compound & space group & experiment & method & remark & result \\
\hline
Ti3MoNi2 & P4/mmm, No. 123 & - & EAM (force field) & doubtful: it relaxed to a cell whose proportions differ from the given one's by over 8% & stiffness matrix element C44 88.01 GPa; Poisson's ratio ν_H in the Hill approximation 0.319; polycrystalline longitudinal sound velocity 5.659 km/s; v_t (polycrystal) 2.915 km/s; θ_D^el 393.5 K \\
Fr2AgAuCl6 & I4/mmm, No. 139 & - & PET-MAD-S 1.6 (machine-learned potential) & - & stiffness matrix element C44 13.08 GPa; Poisson's ratio ν_H in the Hill approximation 0.268; polycrystalline longitudinal sound velocity 3.021 km/s; v_t (polycrystal) 1.700 km/s; θ_D^el 184.0 K \\
Sr4CaAl9 & R-3m, No. 166 & - & SevenNet-0 (machine-learned potential) & - & stiffness matrix element C44 12.46 GPa; Poisson's ratio ν_H in the Hill approximation 0.352 \\
Zr2PdGe2 & P4/mbm, No. 127 & - & SevenNet-l3i5 (machine-learned potential) & - & stiffness matrix element C44 64.95 GPa; Poisson's ratio ν_H in the Hill approximation 0.326; polycrystalline longitudinal sound velocity 4.982 km/s; v_t (polycrystal) 2.532 km/s; θ_D^el 320.5 K \\
RbLi2F3 & I4/mmm, No. 139 & - & WC & - & stiffness matrix element C44 16.41 GPa \\
Fe4Co3Ni9 & R-3m & - & PET-OMat-S (machine-learned potential) & - & stiffness matrix element C44 82.30 GPa; Poisson's ratio ν_H in the Hill approximation 0.265 \\
FrPbCO3F & P-6m2 & - & DFT-PBEsol & - & stiffness matrix element C44 12.74 GPa \\
Fe7Co2 & P-3m1, No. 164 & - & DFT-PBEsol & - & stiffness matrix element C44 94.99 GPa; maximum atom-resolved spin moment 2.591 μ_B; Poisson's ratio ν_H in the Hill approximation 0.284; polycrystalline longitudinal sound velocity 6.456 km/s; v_t (polycrystal) 3.547 km/s; θ_D^el 529.1 K \\
Th2S2SeH2 & R-3m & - & PET-OMat-S+D3(BJ) (machine-learned potential) & - & stiffness matrix element C44 15.01 GPa; Poisson's ratio ν_H in the Hill approximation 0.257 \\
NbMoCr2C2 & P4mm, No. 99 & - & PET-OMat-S (machine-learned potential) & - & stiffness matrix element C44 121.4 GPa; Poisson's ratio ν_H in the Hill approximation 0.257; polycrystalline longitudinal sound velocity 7.689 km/s; v_t (polycrystal) 4.395 km/s; θ_D^el 646.5 K \\
Mg2ScZn & I4/mmm & - & MACE-MPA-0 (machine-learned potential) & - & stiffness matrix element C44 46.35 GPa; Poisson's ratio ν_H in the Hill approximation 0.249; polycrystalline longitudinal sound velocity 5.189 km/s; v_t (polycrystal) 2.998 km/s; θ_D^el 361.7 K \\
Y3Co2Zn & P4/mmm, No. 123 & - & PET-OMat-S (machine-learned potential) & - & stiffness matrix element C44 28.09 GPa; Poisson's ratio ν_H in the Hill approximation 0.320; polycrystalline longitudinal sound velocity 4.141 km/s; v_t (polycrystal) 2.131 km/s; θ_D^el 261.1 K \\
GaAlAsSb & R3m, No. 160 & - & DFT-PBEsol & - & stiffness matrix element C44 29.85 GPa; Poisson's ratio ν_H in the Hill approximation 0.268; estimated Vickers hardness (empirical correlation) 4.946 GPa; polycrystalline longitudinal sound velocity 4.676 km/s; v_t (polycrystal) 2.633 km/s; θ_D^el 295.2 K \\
Mo5B2P & I4/mcm, No. 140 & Debye temperature = 501 K (tetragonal Cr5B3 type, ceramic, calorimetric, heat capacity) & PET-OMat-S (machine-learned potential) & - & stiffness matrix element C44 124.1 GPa; Poisson's ratio ν_H in the Hill approximation 0.317; polycrystalline longitudinal sound velocity 6.834 km/s; v_t (polycrystal) 3.540 km/s; θ_D^el 508.9 K \\
Ca2LaZn3 & P4/mmm, No. 123 & - & PET-MAD-S 1.6 (machine-learned potential) & - & stiffness matrix element C44 27.49 GPa; Poisson's ratio ν_H in the Hill approximation 0.259; polycrystalline longitudinal sound velocity 3.813 km/s; v_t (polycrystal) 2.175 km/s; θ_D^el 245.9 K \\
BaAuO2 & R-3m & - & SevenNet-0 (machine-learned potential) & doubtful: it relaxed to a cell whose proportions differ from the given one's by over 8% & stiffness matrix element C44 2.95 GPa; Poisson's ratio ν_H in the Hill approximation 0.411; polycrystalline longitudinal sound velocity 2.785 km/s; v_t (polycrystal) 1.083 km/s; θ_D^el 125.9 K \\